Within BLYP, Na2SeO (P-6m2) (at 10 GPa) (remark: doubtful: the gap is so narrow that the bands may be crossed or inverted) is found to have a calculated band gap of 0.05 eV. MgCdZn2S4 (P3m1) (-0.5% biaxial strain in the (0001) plane) was studied in DFT (PBEsol), where its static dielectric constant equals 8.5. Cr2Rb2O7 (C2/c) was studied in PET-OMat-S (machine-learned potential), where its mean atomic volume equals 19.4 Å3/atom. Measurements on it find a volume of 17.69 Å³/atom (diffraction). Within mBJ, B2NP (Pmm2) (at 0.5 GPa) is found to have a CBM effective mass of 0.83 mₑ. Within rev-vdW-DF2, Sn3CuO4 (P4mm) is found to have a crystallographic density Dx of 5.990 g/cc, an average nearest-neighbor distance of 2.136 Å, a unit-cell parameter a of 3.844 Å, a cell length c of 9.075 Å and a mean distance between the copper site and the 4 closest atoms of 1.954 Å. A 2D form of ordered Hf0.5Zr0.5S2 (+1.6% uniaxial strain along a shortest lattice vector) was studied in DFT (LDA) (remark: doubtful), where its CBM effective mass equals 0.40 mₑ. Within DFT (PBEsol), KB3C5 (Amm2) is found to have a N(E) within ~0.2 eV of EF of 0.184 states/eV per atom. Within PET-OMAD-S (machine-learned potential), rock-salt HfN is found to have a Hill shear modulus of 159.6 GPa, an E_VRH of 398.4 GPa, a C11 of 582.4 GPa, a C12 of 104.3 GPa, a C44 of 121.1 GPa and a Poisson's ratio (Hill) of 0.248. In experiments on it, the shear modulus is 202 GPa (cubic), the Young's modulus is 530 GPa (fcc), the C11 is 679 GPa (rock salt), the C12 is 119 GPa (rock salt), the C44 is 150 GPa (rock salt) and the Poisson's ratio is 0.25 (cubic). Within DFT (PBEsol), MgNaAs (P4/nmm) (-1.5% uniaxial strain along [100], other dimensions held) (remark: without LO-TO splitting) is found to have a highest-frequency Γ mode without LO–TO splitting of 315 cm-1. SiPdGe (P31m) was studied in PET-OMAD-S (machine-learned potential), where its lowest q = 0 optical phonon frequency ν_opt (minus sign if imaginary) equals 67.36 cm-1. rock-salt BiSe was studied in PBE+D3(BJ), where its heat of formation equals -0.19 eV atom⁻¹. In the lab, BiSe (P-3m1) shows a formation enthalpy of -46.1 kJ/mol (298.15 K). Within DFT (PBEsol), willemite-II Si3N4 (+0.8% uniaxial strain along [001]) (remark: doubtful: the k-points may have missed a band edge, or a crossing of bands) is found to have a CBM effective mass of 0.72 mₑ. When Si3N4 (amorphous) is measured, the electron mass is 0.5 m_e (film, approximate value). BiSb3S6 (R3m) (on the lattice of BiSb3Se6) was studied in PBE+D3(BJ), where its average nearest-neighbor distance equals 2.760 Å and its mean first-shell distance ⟨R⟩ for the S site equals 2.830 Å. W3ZrGeSi7 (I4mm) was studied in DFT (PBEsol), where its N(E) within ~0.4 eV of EF equals 0.270 states/eV per atom. ZrHfAs2P2 (Pm) (+2.4% uniaxial strain along [100]) was studied in SCAN, where its N(E) within ~0.4 eV of EF equals 0.142 states/eV per atom. Within DFT (PBE), GaTi2SeS2 (C2) is found to have a N(E) within ~0.2 eV of EF of 0.651 states/eV per atom. Within vdW-DF-cx, ordered Zr0.5Ti0.5Si (Pmc2_1) (remark: doubtful: it includes the strain energy of another functional's geometry) is found to have a heat of formation of -0.86 eV atom⁻¹. Pb4S3Se (Imma) was studied in hybrid DFT (HSE06) (remark: doubtful: it includes the strain energy of another functional's geometry), where its energy relative to the ordered P4/mmm structure equals -0.681 meV/atom. Within DFT (LDA), antifluorite Ag2Te (Fm-3m) (remark: doubtful) is found to have a N(E) within ~0.2 eV of EF of 0.064 states/eV per atom. Within DFT (LDA), Sc2SeTe2 (R3m) is found to have a mean atomic volume of 26.2 Å3/atom. Within GFN1-xTB (tight binding), ordered Sn0.4Ge0.2Si0.4 (Imm2) (+2.4% uniaxial strain along [100]) is found to have a total energy per atom referenced to zero strain of 3.173 meV/atom and a uniaxial stress (tension positive) of 1.537 GPa. Within DFT (PBEsol), ZrN (P6_3/mmc) (+3% biaxial strain in the (0001) plane) is found to have a unit-cell parameter a of 3.260 Å, a cell length c of 5.375 Å, a crystallographic density Dx of 7.065 g/cc, an average nearest-neighbor distance of 2.313 Å, a minimum distance from Zr to its nearest neighbors of 2.313 Å and a first-shell Zr bond distance (max.) of 2.313 Å. Experiment gives unstrained ZrN (phase not stated) a density of 7.09 g/cm³ (cubic). Within DFT (PBEsol), InScLa2O6 (P2_1/c) (-1.2% biaxial strain in the (001) plane) is found to have a harmonic average of the effective mass of holes over crystal directions of 1.122 mₑ, a total energy per atom referenced to zero strain of 3.351 meV/atom and an average in-plane normal stress (+ tensile, − compressive) of -3.341 GPa. cubic Laves phase Al2Lu (Fd-3m) was studied in DFT (r2SCAN), where its mean atomic volume equals 19.1 Å3/atom. Hf2N2O (P-1) was studied in MS2, where its calculated band gap equals 2.11 eV. LaAl2 (Fd-3m) (on the lattice of EuAl2) was studied in LDA (VWN), where its N(E) within ~0.2 eV of EF equals 0.627 states/eV per atom. Within DFT (PBEsol), NbTiCN (Cm) is found to have a N(E) within ~0.4 eV of EF of 0.341 states/eV per atom. Within DFT (PBEsol), RuMoWO9 (P4mm) (+2% biaxial strain in the (110) plane) (remark: doubtful) is found to have a N(E) within ~0.4 eV of EF of 0.305 states/eV per atom, a total energy per atom referenced to zero strain of 9.899 meV/atom and an average in-plane normal stress (+ tensile, − compressive) of 5.474 GPa. Within DFT (PBEsol), WGe2SiO8 (Cmm2) is found to have a crystallographic density Dx of 6.936 g/cc, an average nearest-neighbor distance of 1.852 Å, a unit-cell parameter a of 6.196 Å, a lattice parameter b of 6.271 Å, a cell length c of 5.980 Å and a mean distance between the tungsten site and the 6 closest atoms of 1.962 Å. Within MS2, a 2D form of BiSbSe3 is found to have a heat of formation of -0.28 eV atom⁻¹. InSc2N3 (Immm) (-1.2% biaxial strain in the (001) plane) was studied in DFT (PBEsol), where its static dielectric constant equals 40.6. NiPdPtCo (Pmmm) was studied in DFT (PBEsol), where its crystallographic density Dx equals 13.58 g/cc, its average nearest-neighbor distance equals 2.602 Å, its unit-cell parameter a equals 3.592 Å, its lattice parameter b equals 3.766 Å, its cell length c equals 3.789 Å and its mean distance between the cobalt site and the 12 closest atoms equals 2.628 Å.